formula	symmetry	system	functional	result	measured
WMoS2Se2	P3m1	+4.5% biaxial strain in the (0001) plane	PBE+D3(BJ)	a-axis length 3.358 Å; c-axis lattice parameter 12.21 Å; ρ 6.986 g/cm^3; average nearest-neighbour interatomic distance 2.481 Å; shortest Se–neighbor distance in the first coordination shell 2.555 Å; maximum first-shell bond length around selenium 2.560 Å	-
MoRe	P3m1	at 16 GPa	GGA-PBE	a-axis length 2.737 Å; c-axis lattice parameter 9.065 Å; ρ 15.94 g/cm^3; average nearest-neighbour interatomic distance 2.711 Å; shortest interatomic distance involving Mo 2.737 Å	-
In3Ga2Al2As7	R3m	+1% biaxial strain in the (0001) plane	GGA-PBEsol	a-axis length 4.178 Å; c-axis lattice parameter 70.66 Å; ρ 4.954 g/cm^3; average nearest-neighbour interatomic distance 2.505 Å; shortest Ga–neighbor distance in the first coordination shell 2.450 Å; maximum first-shell bond length around gallium 2.527 Å	-
manganese monotelluride	P63/mmc	-1.5% biaxial strain in the (0001) plane	GGA-PBEsol	a-axis length 3.913 Å; ρ 7.306 g/cm^3; average nearest-neighbour interatomic distance 2.748 Å; shortest Te–neighbor distance in the first coordination shell 2.748 Å; maximum first-shell bond length around tellurium 2.748 Å; lattice strain perpendicular to the (0001) planes 1.118 %	unstrained MnTe (NiAs type, P63/mmc): a = 4.132, c = 6.712 Å; unstrained MnTe (hexagonal, P63/mmc): density 6 g/cm³ (298 K)
spinel zinc indate	Fd-3m	-	GGA-PBEsol	a-axis length 8.934 Å; ρ 6.689 g/cm^3; average nearest-neighbour interatomic distance 2.068 Å; shortest O–neighbor distance in the first coordination shell 2.022 Å; maximum first-shell bond length around oxygen 2.184 Å	-
Ga5AlP3As3	Cm	-1% uniaxial strain along [100]	GGA-PBEsol	a-axis length 16.91 Å; b 3.942 Å; c-axis lattice parameter 7.884 Å; ρ 4.502 g/cm^3; average nearest-neighbour interatomic distance 2.378 Å; shortest Ga–neighbor distance in the first coordination shell 2.353 Å	-
Sc3InAl2N6	Cm	-1.5% biaxial strain in the (001) plane	GGA-PBEsol	a-axis length 15.71 Å; b 3.054 Å; c-axis lattice parameter 5.411 Å; ρ 5.252 g/cm^3; average nearest-neighbour interatomic distance 2.120 Å; shortest In–neighbor distance in the first coordination shell 2.194 Å	-
Ga3AlN4	Pmc21	-	GGA-PBE	a-axis length 3.195 Å; b 11.06 Å; c-axis lattice parameter 5.194 Å; ρ 5.285 g/cm^3; average nearest-neighbour interatomic distance 1.934 Å; shortest N–neighbor distance in the first coordination shell 1.899 Å	-
SnGe2SiO8	C2/m	-3% biaxial strain in the (001) plane	DFT-LDA	a-axis length 8.438 Å; b 5.649 Å; c-axis lattice parameter 4.583 Å; ρ 6.387 g/cm^3; average nearest-neighbour interatomic distance 1.809 Å; shortest Sn–neighbor distance in the first coordination shell 1.992 Å	-
MnFePtNi	Pmmm	+1.2% biaxial strain in the (001) plane	DFT-LDA	a-axis length 3.628 Å; b 3.638 Å; c-axis lattice parameter 3.610 Å; ρ 12.71 g/cm^3; average nearest-neighbour interatomic distance 2.559 Å; shortest Pt–neighbor distance in the first coordination shell 2.559 Å	-
Na2LiSc3S6	P2/m	-	GGA-PBE	a-axis length 6.399 Å; b 3.806 Å; c-axis lattice parameter 9.192 Å; ρ 2.823 g/cm^3; average nearest-neighbour interatomic distance 2.556 Å; β angle of the conventional unit cell 92.51 °	-
Ba2Ru2N3F3	Fmm2	-1.6% uniaxial strain along [100]	GGA-PBE	a-axis length 7.632 Å; b 14.10 Å; c-axis lattice parameter 7.255 Å; ρ 4.898 g/cm^3; average nearest-neighbour interatomic distance 2.230 Å; shortest Ru–neighbor distance in the first coordination shell 1.740 Å	-
chromic anhydride	Ama2	-	PBE+D3(BJ)	a-axis length 5.747 Å; b 8.486 Å; c-axis lattice parameter 4.785 Å; ρ 2.846 g/cm^3; average nearest-neighbour interatomic distance 1.624 Å	a = 5.743, b = 8.557, c = 4.789 Å (diffraction, on the paper's own axes), density 2.8 g/cm³
WMo	Pmm2	+2.4% uniaxial strain along [010]	GGA-PBEsol	a-axis length 4.401 Å; b 4.552 Å; c-axis lattice parameter 6.255 Å; ρ 14.83 g/cm^3; average nearest-neighbour interatomic distance 2.698 Å; shortest W–neighbor distance in the first coordination shell 2.697 Å	-
In6GaAlN8	P3m1	-3% uniaxial strain along [0001]	GGA-PBEsol	a-axis length 6.924 Å; c-axis lattice parameter 5.401 Å; ρ 6.646 g/cm^3; average nearest-neighbour interatomic distance 1.995 Å; shortest In–neighbor distance in the first coordination shell 2.115 Å; maximum first-shell bond length around indium 2.166 Å	-
GeBiSb3Te7	P3m1	-	rev-vdW-DF2	a-axis length 4.325 Å; c-axis lattice parameter 23.76 Å; ρ 6.645 g/cm^3; average nearest-neighbour interatomic distance 3.044 Å; shortest Bi–neighbor distance in the first coordination shell 3.072 Å; maximum first-shell bond length around bismuth 3.266 Å	-
ZrPbSi2O8	Pmmm	at 10 GPa	GGA-PBE	a-axis length 2.994 Å; b 6.460 Å; c-axis lattice parameter 6.574 Å; ρ 6.303 g/cm^3; average nearest-neighbour interatomic distance 1.887 Å; shortest Pb–neighbor distance in the first coordination shell 2.004 Å	-
CaNi6As4	P-6m2	-	GGA-PBE	a-axis length 6.878 Å; c-axis lattice parameter 3.752 Å	-
HfMoTiN3	Imm2	+1% biaxial strain in the (001) plane	GGA-PBE	a-axis length 3.112 Å; b 4.414 Å; c-axis lattice parameter 9.321 Å; ρ 9.451 g/cm^3; average nearest-neighbour interatomic distance 2.163 Å; shortest Mo–neighbor distance in the first coordination shell 2.172 Å	-
LiLa4AuO8	Cmmm	+3% uniaxial strain along [001]	GGA-PBEsol	a-axis length 5.683 Å; b 12.28 Å; c-axis lattice parameter 5.886 Å; ρ 7.175 g/cm^3; average nearest-neighbour interatomic distance 2.232 Å; shortest Au–neighbor distance in the first coordination shell 2.017 Å	LiLa4AuO8 (Cmmm): a = 5.762, b = 12.466, c = 5.768 Å (diffraction, on the paper's own axes)
Nb8C3N5	Amm2	+0.75% uniaxial strain along [010]	GGA-PBEsol	a-axis length 2.967 Å; b 11.47 Å; c-axis lattice parameter 10.26 Å; ρ 8.081 g/cm^3; average nearest-neighbour interatomic distance 2.224 Å; shortest Nb–neighbor distance in the first coordination shell 2.219 Å	-
BaNi2As2	I4/mmm	at 20 GPa	GGA-PBEsol	a-axis length 4.038 Å; c-axis lattice parameter 9.646 Å; ρ 8.542 g/cm^3; average nearest-neighbour interatomic distance 2.467 Å	-
In6Se7	P21/m	+1.6% uniaxial strain along [010]	r²SCAN	a-axis length 9.495 Å; b 4.161 Å; c-axis lattice parameter 17.80 Å; ρ 5.971 g/cm^3; average nearest-neighbour interatomic distance 2.725 Å; shortest Se–neighbor distance in the first coordination shell 2.645 Å	In6Se7 (P21/m): a = 9.433, b = 4.068 Å (300 K, powder X-ray diffraction, on the paper's own axes)
orthorhombic nickel monogermanide	Pnma	-	GGA-PBEsol	a-axis length 5.321 Å; b 3.439 Å; c-axis lattice parameter 5.736 Å; ρ 8.310 g/cm^3; average nearest-neighbour interatomic distance 2.324 Å; shortest interatomic distance involving Ni 2.324 Å	a = 5.4, b = 3.45, c = 5.85 Å (powder, X-ray diffraction, on the paper's own axes)
Cd4SeTe3	P3m1	-	r²SCAN	a-axis length 4.562 Å; c-axis lattice parameter 14.93 Å; ρ 5.624 g/cm^3; average nearest-neighbour interatomic distance 2.769 Å; shortest Se–neighbor distance in the first coordination shell 2.663 Å; maximum first-shell bond length around selenium 2.734 Å	-
WTa3Se4Te4	P3m1	+1% uniaxial strain along [0001]	rVV10	a-axis length 3.570 Å; c-axis lattice parameter 27.59 Å; ρ 8.468 g/cm^3; average nearest-neighbour interatomic distance 2.707 Å; shortest Ta–neighbor distance in the first coordination shell 2.627 Å; maximum first-shell bond length around tantalum 2.830 Å	-
Ru2GeSi	P4/mmm	-	r²SCAN	a-axis length 2.959 Å; c-axis lattice parameter 5.953 Å; ρ 9.648 g/cm^3; average nearest-neighbour interatomic distance 2.553 Å; shortest Ru–neighbor distance in the first coordination shell 2.537 Å; maximum first-shell bond length around ruthenium 3.082 Å	-
Ag2Ti7Cr2O19	C2/m	-	PBE+U	a-axis length 12.31 Å; b 3.823 Å; c-axis lattice parameter 15.83 Å; β angle of the conventional unit cell 104.1 °	-
ZrCo3B2	R-3m	-	GGA-PBE	a-axis length 8.402 Å; c-axis lattice parameter 9.033 Å	a = 8.427, c = 9.128 Å (polycrystal, powder XRD)
CaCoV2O7	P21	-	PBE+U	a-axis length 5.302 Å; b 10.50 Å; c-axis lattice parameter 5.471 Å; β angle of the conventional unit cell 95.90 °	-
CsCl-type PdIn	-	at 7.5 GPa	GGA-PBEsol	a-axis length 3.198 Å; ρ 11.24 g/cm^3; average nearest-neighbour interatomic distance 2.769 Å; shortest In–neighbor distance in the first coordination shell 2.769 Å; maximum first-shell bond length around indium 2.769 Å; relative volume variation -4.667 %	PdIn (B2, Pm-3m) at ambient pressure: a = 3.25 Å
Ti6Co8Ni8Si7	Fm-3m	-	GGA-PBE	a-axis length 11.13 Å	-